Calculated properties

Q: What does DFT (r2SCAN) give for AlB2CoO6 (R-3)?
A: The bulk modulus is 233 GPa.

Task: estimate the r2SCAN+rVV10 result for Na3NbO4 (I-43m).
Answer: volume 11.9 Å³/atom
In experiments on Na3NbO4 (C2/m), the volume is 12.16 Å³/atom (20 K, diffraction).

Q: What does Boltzmann equation in PET-MAD, on a structure that the potential relaxed and DFT didn't give for Ba3Lu2Mg2O11Zn3 (F-43m) (temperature: 300)?
A: The mean lattice thermal conductivity at 300 K by the Boltzmann equation in a learned potential is 1.95 W/(m K), the lattice thermal conductivity in its best direction at 300 K by the Boltzmann equation in a learned potential is 1.95 W/(m K), the lattice thermal conductivity in its worst direction at 300 K by the Boltzmann equation in a learned potential is 1.95 W/(m K), the ratio of the best direction's lattice thermal conductivity to the worst's at 300 K by the Boltzmann equation in a learned potential is 1.00, the mean lattice thermal conductivity with one isotope of each element at 300 K by the Boltzmann equation in a learned potential is 1.95 W/(m K) and the mean width of the phonons, as a share of their frequency, at 300 K by the Boltzmann equation in a learned potential is 3.26 %.

Q: What does r2SCAN with the gap of HSE06, with independent particles give for Hf3O16SiZr4 (P-42m)?
A: The highest principal long-wave refractive index is 2.11 and the energy of the single oscillator that stands for its dispersion is 10.4 eV.

Task: estimate the DFT (r2SCAN) result for As2MgZn2 (Ibca).
Answer: bulk modulus 64 GPa

Q: What does DFT (r2SCAN) give for BaGa2La2O8Pb (P21)?
A: The bulk modulus is 96 GPa.

Task: estimate the DFT (r2SCAN) result for B4CoEr (Pbam) (remark: 4f moments left out).
Answer: largest atomic moment 0.86 μB, magnetisation 0.00 T, size of the spin polarisation at Fermi level 0.00 % and lead of parallel spins over the best other order -25 meV per magnetic atom

Task: estimate the r2SCAN+rVV10 result for the (101) surface of HgAl2Te4 (I-4) (another cut).
Answer: surface energy 0.47 J/m2